Simulation summary

compound	symmetry	case	method	remark	result	expt.
trigonal GaAl2PAs2	P3m1, #156	Si_As center (next to 4 Al), 1 of 8 replaced	PBE	doubtful: the moment doesn't fit the electron count, so bands are partly filled on this k-mesh	total spin moment per cell 0.504 μB; maximum atom-resolved spin moment 0.064 μB	-
CsCl-type CoFe	-	B_i^{×} center, supercell of 32 atoms	PBEsol	-	DOS within ~0.4 eV of EF 0.737 states/eV per atom; spin polarization near the Fermi level -50.74 %; total spin moment per cell 68.33 μB; maximum atom-resolved spin moment 2.705 μB	-
rhombohedral ScRuFe2O6	R3, #146	Va_O^{×} center (site 2 of 2), supercell of 40 atoms	r2SCAN	doubtful: the average over energy may be far from the value at the Fermi level itself, and can even change the other way	DOS within ~0.4 eV of EF 0.273 states/eV per atom; spin polarization near the Fermi level -42.69 %	-
tetragonal SnPb3O4	I4mm, #107	2D slab, 2-layer stack	rVV10	-	cleavage energy 0.52 J/m2	-
Li2MgPb	P63/mmc	(0001) surface, 4.3 Å film	HSEsol	-	calculated Eg 0.73 eV	-
GeSi5N8	Pm	neutral Si vacancy (site 4 of 5), 28-atom cell, from the pure elements	PW91	doubtful: it includes the strain energy of another functional's geometry	formation enthalpy 10.84 eV	-
Sr2CuO2I2	-	La_Sr center in a sheet, doped with 12.5% lanthanum	PBEsol	doubtful	vacuum work function 5.33 eV	-
rhombohedral ordered ZnS0.5Se0.5	R3m, #160	(11-20) surface plane, 5.8 Å thick	PBE0@PBE	-	ionization potential 6.94 eV	-
Cd6Hg2MgZnSe10	P1	-	PBE	-	CBM effective mass 0.05 m_0	-
NbN	-	(10-10) film, about 8 Å thick	r2SCAN+SOC	-	vacuum work function 3.69 eV	-
OsSe2	Pa-3	S substituting for Se, 1 in 16	PBE	-	energy of substitution -0.24 eV	-
LiAg3H4F8	R-3m	-	vdW-DF2	-	CBM effective mass 0.61 m_0	-
η2-AlCu	C2/m, #12	(100) surface plane, 18.9 Å thick	PBE	-	average distance from each atom to its closest neighbor 2.473 Å; film thickness t from the outermost nuclear positions 17.35 Å; separation of the closest pair of atoms 2.410 Å	-
orthorhombic IrNiSi2	Pmc21, #26	(010) surface plane, 17.9 Å thick	PBE	-	DOS within ~0.2 eV of EF 0.323 states/eV per atom	-
SnGeBi4Te8	P-1	sheet, 1 layer	HSE06@PBE	-	CBM depth below vacuum 4.18 eV	-
TiTaCoAl3	Amm2	(010) surface, 3.7 Å film	PBEsol	-	surface formation energy 2.07 J/m2	-
rock-salt CsCl	Fm-3m, #225	(001) surface plane, 3.4 Å thick	HSE06@PBE	-	calculated minimum direct band gap 5.624 eV	bulk CsCl (Pm-3m): band gap 8.3 eV
α-SnO	-	-	optB88-vdW	-	V/N 18.9 Å^3/atom	volume 17.46 Å³/atom (diffraction)
trigonal WMoSSe3	P3m1, #156	Va_Se^{×} center (site 3 of 3), 24-atom simulation cell, with respect to the elemental phases	rVV10	-	formation enthalpy 2.77 eV	-
tetragonal ZrO2	-	(100) surface plane, 5.4 Å thick	PBE	-	ionization potential 4.93 eV	-
cubic LiAg2Cd	Fm-3m, #225	(110) surface plane, 6.9 Å thick	PBE+D3(BJ)	-	vacuum work function 3.95 eV	-
bixbyite La2O3	-	-	PBE	-	formation energy per atom -3.47 eV per atom	La2O3 (A): formation enthalpy -1791.6 kJ/mol (298 K)
Ti4Co7Ge6	Im-3m	neutral Ge-on-Co antisite (4-fold site), 34-atom cell, from the pure elements	PBEsol	-	formation enthalpy 1.60 eV	-
A15 Ta3Si	Pm-3n	-	SCAN	doubtful	DOS within ~0.4 eV of EF 0.861 states/eV per atom	-